{"formula": "LiICl2", "sg": "R-3m, rhombohedral", "xc": "SevenNet-0 (machine-learned potential)", "remark": "doubtful: it relaxed to a cell whose proportions differ from the given one's by over 8%", "formation energy [eV/atom]": -0.9}
{"formula": "Mn11HoEr2C4", "sg": "Cmmm, orthorhombic", "xc": "PBE", "formation energy [eV/atom]": -0.1}
{"formula": "Ga2In2SeTe3", "sg": "Fmm2, orthorhombic", "xc": "PBE", "remark": "doubtful: it includes the strain energy of another functional's geometry", "formation energy [eV/atom]": -0.3}
{"formula": "TiSiS4", "sg": "P-4m2, tetragonal", "xc": "PBE+D3(BJ)", "formation energy [eV/atom]": -0.9}
{"formula": "NaMgF3", "sg": "Cmcm", "case": "started as Cmc21", "xc": "r²SCAN", "formation energy [eV/atom]": -3.5, "experiment": "NaMgF3 (Pnma): formation enthalpy = -1716 kJ/mol (298 K)"}
{"formula": "Pt4Cu3CaO12", "sg": "Im-3, cubic", "xc": "PBE", "formation energy [eV/atom]": -0.7}
{"formula": "HfSiN2O", "sg": "Cc, monoclinic", "xc": "PBEsol", "remark": "doubtful: it includes the strain energy of another functional's geometry", "formation energy [eV/atom]": -1.8}
{"formula": "PtCoNi6", "sg": "P4/mmm", "xc": "PBEsol", "remark": "doubtful: it includes the strain energy of another functional's geometry", "formation energy [eV/atom]": 0.0}
{"formula": "Mg3SeTe2", "sg": "P-3m1", "xc": "r²SCAN", "remark": "doubtful: it includes the strain energy of another functional's geometry", "formation energy [eV/atom]": -1.1}
{"formula": "FeCo", "sg": "Imma, orthorhombic", "xc": "PBEsol", "formation energy [eV/atom]": 0.0}
{"formula": "Cu2LiNaTe2", "sg": "P-3m1, trigonal", "xc": "PBE", "formation energy [eV/atom]": -0.5}
{"formula": "ZrSiO4", "sg": "P-3m1, trigonal", "xc": "optB88-vdW", "formation energy [eV/atom]": -2.9, "experiment": "ZrSiO4 (zircon, I41/amd): formation enthalpy = -2033.4 kJ/mol, or -3.5125 eV/atom (298 K)"}
{"formula": "hexagonal CdTe", "case": "relaxed from Cmc2_1", "xc": "PET-OMat-S (machine-learned potential)", "formation energy [eV/atom]": -0.5, "experiment": "CdTe (zincblende, F-43m): formation enthalpy = -22.1 kcal/mol"}
{"formula": "Nb2CaSrO6", "sg": "P4/mmm, tetragonal", "xc": "PW91", "remark": "doubtful: it includes the strain energy of another functional's geometry", "formation energy [eV/atom]": -2.9}
{"formula": "ScLi", "sg": "P4/nmm, tetragonal", "case": "P4/nmm ordering, 50% unlike pairs", "xc": "r2SCAN+D3(BJ)", "formation energy [eV/atom]": 0.2}
{"formula": "GaInSb2", "sg": "P3m1, trigonal", "xc": "r²SCAN", "formation energy [eV/atom]": -0.2}